Calculations on a (001)-oriented Sn2Au2Ba surface (P4/nmm) (terminated by a half layer of Ba, with Sn beneath) with DFT-r2SCAN yield a work function of 2.22 eV.
Experimentally, the (0001) surface of NiTe2 (P-3m1) has a work function of 4.5 eV (single crystal, (0001) face, 300 K, low-energy cutoff in two-photon photoemission). With r²SCAN+rVV10, we obtain for a (0001)-oriented 1T-nickel ditelluride surface (Te-terminated, with Ni beneath) a work function of 4.72 eV.
With DFT-r2SCAN, we obtain for the (110) surface of GdV2Al20 (Fd-3m) (ending in 0.5 Al (out of 5 Al) over GdVAl5, 5 Al, 2 Al, VAl, 2 Al, 5 Al, GdVAl5, 5 Al and 2 Al) a work function of 4.20 eV.
Calculations on a (01-12)-oriented Co3FeSi4 surface (R3) (Si-terminated, with CoSi and Fe beneath) with DFT-r2SCAN yield a work function of 5.02 eV.
With DFT-r2SCAN, we obtain for a (0001)-oriented Cu2ZrP2 surface (P-3m1) (Cu-terminated, with P beneath) a work function of 4.52 eV.
With DFT-r2SCAN, we obtain for the (010) surface of NdNiGa2 (Cmmm) (ending in Ga over Nd) a work function of 4.65 eV.
With DFT-r2SCAN, we obtain for the (010) surface of YMg4Cu (Cmmm) (ending in 2 Mg over 3 Mg) a work function of 3.43 eV.
With DFT-r2SCAN, we obtain for the (10-1) surface of YIrO4 (P21/c) (ending in 2 O over O) a work function of 5.80 eV.
Calculations on a (001)-oriented In2Ti6O surface (C2/m) (O-terminated, with TiIn beneath) with DFT-r2SCAN yield a work function of 4.37 eV.
Calculations on a (11-20)-oriented GaInZn2Sc4 surface (R-3m) (GaInZn2Sc4-terminated, with GaInZn2Sc4 beneath) with DFT-r2SCAN yield a work function of 3.98 eV.
Calculations on the (110) surface of Y3SnC (Pm-3m) (ending in half a plane of Y over YSnC) with DFT-r2SCAN yield a work function of 2.61 eV.
With DFT-r2SCAN, we obtain for a (001)-oriented InZn2Ca surface (Pmma) (In-terminated, with Ca beneath) a work function of 3.68 eV.